Computed values

Compound, Space group, Theory, Result, expt.
NpO3, Pnma, r²SCAN, maximum atomic magnetic moment μ_max 0.94 μB; saturation magnetisation μ_0M_s 0.00 T; energy by which FM order is favored over the best competing order -20 meV per magnetic atom, -
Eu3P2O8, P-3m1, r²SCAN, computed minimum direct band gap 0.87 eV, -
AuLaSb2, P4/nmm, PBE, atomic volume 26.6 A^3/atom, volume 25.66 Å³/atom (diffraction)
FeMnKAs2, Cccm, r²SCAN, atomic volume 22.8 A^3/atom, -